{"formula": "orthorhombic SrPd5Sb3", "sg": "#63", "xc": "r2SCAN meta-GGA", "theoretical density [g/cm3]": 8.55, "ΔE vs. competing phases [meV/atom]": 17, "cohesive energy [eV atom⁻¹]": 3.97, "density of states at the Fermi level [per eV per atom]": 0.40}
{"formula": "tetragonal LiMg2MnO4", "sg": "#123", "xc": "r2SCAN+U", "maximum magnetic moment on an individual atom [Bohr magnetons]": 3.62, "saturation magnetic polarisation Js [T]": 0.65, "absolute spin polarisation at the Fermi level [%]": 100, "lowest energy among non-FM spin configurations, referenced to FM [meV per magnetic atom]": 60.2}
{"formula": "Ba3MgO4", "sg": "P21/m", "xc": "r2SCAN meta-GGA", "bulk modulus [GPa]": 76}
{"formula": "K2NaRuO4", "sg": "P2/c", "xc": "r2SCAN meta-GGA", "net magnetic moment μ [μ_B/atom]": 0.0}
{"formula": "orthorhombic NaBa2O", "sg": "#67", "xc": "r2SCAN meta-GGA", "theoretical density [g/cm3]": 2.87, "ΔE vs. competing phases [meV/atom]": -32, "cohesive energy [eV atom⁻¹]": 3.42, "density of states at the Fermi level [per eV per atom]": 0.50}
{"formula": "Na2Al3F11", "sg": "Cmcm", "xc": "r2SCAN+rVV10", "net magnetic moment μ [μ_B/atom]": 0.0}
{"formula": "tetragonal YCuOSe", "sg": "#123", "xc": "r2SCAN+rVV10", "theoretical density [g/cm3]": 6.23, "cohesive energy [eV atom⁻¹]": 5.69}
{"formula": "TiP2O6", "sg": "R-3", "case": "gap: G0W0, wavelength: 589, thickness: 500", "xc": "an independent-particle absorption spectrum (r2SCAN+rVV10, shifted to G0W0's gap)", "calculated absorption onset relative to the band gap [eV]": 0.08, "index of refraction at 589 nm": 1.89, "birefringence Δn at 589 nm": 0.042}
{"formula": "Ce4NiPbSb3", "sg": "Immm", "xc": "r2SCAN meta-GGA", "maximum magnetic moment on an individual atom [Bohr magnetons]": 1.06, "saturation magnetic polarisation Js [T]": 0.02, "absolute spin polarisation at the Fermi level [%]": 10, "lowest energy among non-FM spin configurations, referenced to FM [meV per magnetic atom]": -5}
{"formula": "LiAu3S2", "sg": "Ibam", "xc": "r2SCAN+rVV10", "bulk modulus [GPa]": 49}
{"formula": "monoclinic Y4N2SeS2", "sg": "#12", "xc": "r2SCAN meta-GGA", "net magnetic moment μ [μ_B/atom]": 0.0}
{"formula": "orthorhombic RbCrHfF7", "sg": "#38", "xc": "r2SCAN+U", "maximum magnetic moment on an individual atom [Bohr magnetons]": 3.20, "saturation magnetic polarisation Js [T]": 0.00, "lowest energy among non-FM spin configurations, referenced to FM [meV per magnetic atom]": -9}
{"formula": "CrAsO4", "sg": "P21/c", "xc": "r2SCAN+U", "theoretical density [g/cm3]": 5.54, "ΔE vs. competing phases [meV/atom]": -62}
{"formula": "BaCuF4", "sg": "Cmcm", "xc": "HSE06 hybrid DFT", "mean atomic volume [Å³/atom]": 15, "measured": "BaCuF4 (Cmc21): volume 14.46 Å³/atom (diffraction)"}
{"formula": "rhombohedral Sr3ZnRhO6", "sg": "#167", "xc": "r2SCAN meta-GGA", "energy released on CO2 uptake [eV per molecule]": 2.25, "first-step CO2 uptake by mass [%]": 8.3}
{"formula": "tetragonal USc2Rh5B2", "sg": "#127", "xc": "r2SCAN meta-GGA", "mean atomic volume [Å³/atom]": 15}